{"compound": "Ag5Cl7", "space_group": "P-1, #2", "method": "HSE06", "largest local moment [Bohr magnetons]": 0.37, "magnetization [T]": 0.08}
{"compound": "Ni2HfO4", "space_group": "Fd-3m", "method": "r²SCAN+U", "largest local moment [Bohr magnetons]": 1.71, "magnetization [T]": 0.59, "magnetic energy difference ΔE = E_other − E_FM (lowest-energy other order) [meV per magnetic atom]": 1}
{"compound": "Cs3NiO2(O2)2", "space_group": "P-1, #2", "method": "r²SCAN+U", "remark": "the magnetic order is undecided", "largest local moment [Bohr magnetons]": 0.78, "magnetization [T]": 0.10, "magnetic energy difference ΔE = E_other − E_FM (lowest-energy other order) [meV per magnetic atom]": -4}
{"compound": "Mn4Fe3ZnC2", "space_group": "Pmmm, #47", "method": "r2SCAN", "largest local moment [Bohr magnetons]": 4.28, "magnetization [T]": 1.17, "magnitude of the spin polarisation of the Fermi-level density of states [%]": 9, "magnetic energy difference ΔE = E_other − E_FM (lowest-energy other order) [meV per magnetic atom]": -32}
{"compound": "ThFe2Ge2", "space_group": "I4/mmm", "method": "r2SCAN", "largest local moment [Bohr magnetons]": 2.61, "magnetization [T]": 0.00, "magnitude of the spin polarisation of the Fermi-level density of states [%]": 0.0, "magnetic energy difference ΔE = E_other − E_FM (lowest-energy other order) [meV per magnetic atom]": -11}
{"compound": "Li2NiW2O8", "space_group": "P-1, #2", "method": "r2SCAN", "largest local moment [Bohr magnetons]": 1.65, "magnetization [T]": 0.00, "magnetic energy difference ΔE = E_other − E_FM (lowest-energy other order) [meV per magnetic atom]": -7, "measured": "ordered moment = 1.8 μB (for Ni, at 1.5 K, by neutron diffraction, on a powder)"}
{"compound": "RbFe2Ni3As2", "space_group": "R-3m", "method": "r2SCAN", "largest local moment [Bohr magnetons]": 3.16, "magnetization [T]": 0.00, "magnitude of the spin polarisation of the Fermi-level density of states [%]": 0.0, "magnetic energy difference ΔE = E_other − E_FM (lowest-energy other order) [meV per magnetic atom]": -7}
{"compound": "Li2NiTcO4", "space_group": "P2/c", "method": "r²SCAN+U", "largest local moment [Bohr magnetons]": 1.67, "magnetization [T]": 0.00, "magnetic energy difference ΔE = E_other − E_FM (lowest-energy other order) [meV per magnetic atom]": -33.2}